Computed values

compound  symmetry  system  expt.  method  calculated VBM–CBM gap [eV]
P3Se2S  P-3m1  -  -  LDA  0.00
ilmenite-type ZnGeO₃  R3̄, No. 148  -  -  PBEsol  2.37
ordered Ge₀.₅Si₂.₅N₄  Pm, No. 6  -  -  PBE0@PBE  6.18
YScAlN₃  Amm2, No. 38  under 4 GPa pressure  -  PBE0  2.20
ordered Zr₀.₅Ti₀.₅O₂  P4̄m2, No. 115  under 4 GPa pressure  Zr0.5Ti0.5O2 (alloy, Pbcn) at ambient pressure: band gap = 3.65 eV (diffuse reflectance at room temperature)  revTPSS  2.47
Sn₃Ge₄SeTe₆  Cm, No. 8  -  -  LDA  0.36
4H-Ge  P63/mmc  +3% biaxial strain in the (10-10) plane  -  PBEsol0  0.00
InSb₃STe₂Se₃  Cm, No. 8  same cell size and shape as BiSb₃STe₂Se₃  -  PBE+D3(BJ)  0.00
corundum-type In₂O₃  R3̄c, No. 167  -  optical gap = 3.7 eV (corundum (α))  r2SCAN  1.52
NaLaZr₂O₆  Imm2, No. 44  -1% axial strain in the [010] direction  -  HSE06@PBE  5.67
2H-WSe2  P63/mmc  -1.6% biaxial strain in the (0001) plane  unstrained WSe2 (layer-type, P63/mmc): band gap = 1.2 eV  GW (G0W0@PBE)  1.19
ordered GaTe₀.₂₅Se₀.₅S₀.₂₅  P3m1, No. 156  P3m1 ordering, 25% unlike pairs  -  HSE06@PBE  1.04
LaAsP₂  C2/m, No. 12  -  -  PBE  0.00
α-LiAlO₂  -  +0.8% axial strain in the [11̄00] direction  -  HSE06@PBE  7.85
Cs₂PdI₆  I4/mmm, No. 139  biaxially strained by +1% in the (001) plane  -  PBE  0.31
LaYNb₂O₈  P2, No. 3  biaxially strained by +1.5% in the (100) plane  -  HSE06@PBE  5.37